DFT results

When tetragonal In1 O6 Sr2 Ta1 (space group P4/mmm) is calculated with DFT (PBE), the cell parameter a is 4.108 Å, the c-axis lattice parameter is 8.377 Å, the theoretical density is 6.661 g/cm3, the average nearest-neighbour interatomic distance is 2.166 Å and the min. NN distance for In is 2.054 Å.
When monoclinic ordered Si₀.₅Ge₂.₅N₄ (space group Pm) (+0.8% uniaxial strain parallel to [010]) is calculated with DFT (PBE), the cell parameter a is 8.020 Å, the lattice parameter b is 3.103 Å, the c-axis lattice parameter is 8.037 Å, the theoretical density is 4.819 g/cm3, the average nearest-neighbour interatomic distance is 1.823 Å and the minimum first-shell coordination distance d_min of N is 1.747 Å.
We ran DFT (PBEsol) on trigonal ordered Cd₀.₅Zn₀.₅S (space group P3m1) and found that its cell parameter a is 3.937 Å, its c-axis lattice parameter is 6.532 Å, its theoretical density is 4.581 g/cm3, its average nearest-neighbour interatomic distance is 2.373 Å, its minimum first-shell coordination distance d_min of Cd is 2.485 Å and its maximum distance from Cd to its first-shell neighbors is 2.514 Å.
We ran DFT (PBEsol) on orthorhombic Pt1 Si1 Ti1 (space group Pnma) and found that its cell parameter a is 6.303 Å, its lattice parameter b is 3.778 Å, its c-axis lattice parameter is 7.327 Å, its theoretical density is 10.32 g/cm3 and its average nearest-neighbour interatomic distance is 2.463 Å. Measurements on it find a = 6.335, b = 3.801, c = 7.336 Å (powder XRD, on the paper's own axes).